| compound | symmetry | case | theory | remark | result | lab value |
|---|---|---|---|---|---|---|
| Sc2MoO6 | P321 | (10-10) surface | DFT (r2SCAN) | - | E_surf 1.07 J/m2 | - |
| ZnAl5O8 | F-43m | - | DFT (r2SCAN) | - | calculated bandgap energy 0.00 eV | - |
| chalcopyrite AgAlTe₂ | - | - | r2SCAN+rVV10 with independent particles and HSE06's gap | - | polarization-dependent absorption edge shift 0.18 eV; high-frequency dielectric constant ε∞ in the independent-particle approximation 7.43; photovoltaic efficiency limit for an absorber thickness of 500 nm 16.2 %; abs. coeff. (589 nm) 0.00 per μm | - |
| kesterite Cu₂ZnGeS₄ | I4̄ | - | AMSET without the carriers' screening of phonons (r2SCAN's bands fitted to HSE06's, with spin-orbit coupling) | - | polar optical phonon (POP) fraction of intrinsic electron scattering at 600 K 90 %; n-type power factor anisotropy at 600 K (AMSET, best-axis peak over worst-axis value at the same doping) 1.8; AMSET-calculated best-axis power factor (PF) at 600 K, maximized over electron concentration 12.3 μW/(cm K²); n-type electrical conductivity from AMSET at a carrier density of 10¹⁹ cm⁻³ and T = 600 K 116 S/cm; AMSET-calculated mobility at 600 K for an electron concentration of 10¹⁹ cm⁻³ 72 cm²/Vs | - |
| stannite CuZn2InS4 | I-42m | (101) surface | DFT (r2SCAN) | - | E_surf 0.60 J/m2 | - |
| ZnPbBiSb | R3m | - | r2SCAN+rVV10 | - | formation energy per atom 0.10 eV/atom | - |
| NaFeAlH₆(0001) surface | P312 | another cut, no spin | r2SCAN+rVV10 | may be polar | E_surf 0.95 J/m2 | - |
| PrHg6 | P4/mmm | (112) surface | DFT (r2SCAN) | - | E_surf 0.51 J/m2 | - |
| chalcopyrite NaPN₂ | - | - | PBEsol, with HSE06's band energies | - | relative contribution of acoustic phonons to the resistivity for conduction electrons, to the nearest 5 per cent 20 %; τm (electrons) 22 fs; μn from full matrix elements, maximum over axes 46 cm²/Vs; n-type Seebeck coefficient magnitude predicted by that model for 10¹⁸ carriers/cm³ 440 μV K⁻¹; electron density-of-states effective mass (HSE06) 0.88 m₀; ρ_acoustic/ρ_total for holes, to the nearest 5% 20 % | - |
| N | R-3c | - | HSE06 with spin-orbit coupling | - | conduction-band-edge spin splitting calculated with HSE06 0.000 meV; HSE06 band-gap energy (SOC included) 9.72 eV; VBM spin splitting (HSE06) 0.000 meV; HSE06 k-linear spin-splitting coefficient at the VBM 0.00 eV Å; coefficient of the k-linear term in the conduction-band-edge spin splitting calculated with HSE06 0.00 eV Å; Eg^dir − Eg (HSE06+SOC) 0.07 eV | N2 (Pa-3): optical gap = 8.5 eV (film, 6 K, VUV absorption) |
| Si₂Se(010) surface | Cmcm | - | r2SCAN+rVV10 | - | ionization energy 4.81 eV | - |
| Ti₂Co₃Pt₃ | Pmmm | - | DFT (r2SCAN) | - | largest local moment 1.65 μ_B; Js 0.29 T; spin polarization ratio at the Fermi energy (absolute value) 81 %; energy change from FM to the most stable non-FM ordering 54 meV per magnetic atom | - |